Fe$_{2}$CuPt [P4/mmm] by MACE-MPA-0 (machine-learned potential) -> highest zone-centre vibration of the computed cell 252.7 cm⁻¹
magnesium telluride [R3m] by HISS -> calculated smallest direct gap 3.680 eV [experimental value: MgTe (F-43m): band gap = 3.5 eV (quoted in the Experimental column of Table 1)]
In2AlAsSb2 [Imm2] by HSE06 -> highest zone-centre vibration of the computed cell 323.1 cm⁻¹
Zn$_{2}$Cd$_{5}$Te$_{7}$ [Imm2] by r2SCAN -> hole mass (harmonic mean over directions) 0.240 m_e, shear modulus (Hill average) 16.46 GPa, Young's modulus (Hill average) 43.74 GPa, highest zone-centre vibration of the computed cell 180.9 cm⁻¹, Poisson's ratio (Hill average) 0.329, longitudinal speed of sound in a polycrystal 3.374 km/s
MgCdHg$_{2}$Se$_{4}$ [I$\bar{4}$2m], +1.6% [100] uniaxial strain by PET-OMAD-S+D3(BJ) (machine-learned potential) -> energy relative to the unstrained cell 0.462 meV/atom, uniaxial stress, positive in tension 0.341 GPa
La6MoO12 [R-3], -0.75% biaxial strain in the (10-10) plane by PBEsol -> static dielectric constant 28.6
Au$_{2}$Cu [P4/nmm] by HSEsol -> lowest optical phonon at the zone centre (negative if imaginary) 55.12 cm⁻¹
CaAu$_{2}$Si$_{2}$ [I4/mmm] by MACE-MPA-0 (machine-learned potential) -> volume 19.4 Å³ per atom [experimental value: volume = 18.70 Å³/atom (diffraction)]
CdMgZnSSe2 [Cc], +1.5% uniaxial strain along [010], other dimensions held by PBEsol -> calculated smallest direct gap 1.458 eV
zinc-blende beryllium oxide, (110)-plane biaxial strain: +2% by Tersoff (force field) -> energy relative to the unstrained cell 9.287 meV/atom, mean in-plane stress, positive in tension 9.689 GPa
Co$_{2}$NiCu$_{3}$Zn$_{3}$Al$_{3}$ [Cmm2] by r2SCAN -> formation energy -0.27 eV per atom
HfZr$_{2}$C$_{2}$ [R$\bar{3}$m] by PET-MAD-S 1.6 (machine-learned potential) -> formation energy -0.90 eV per atom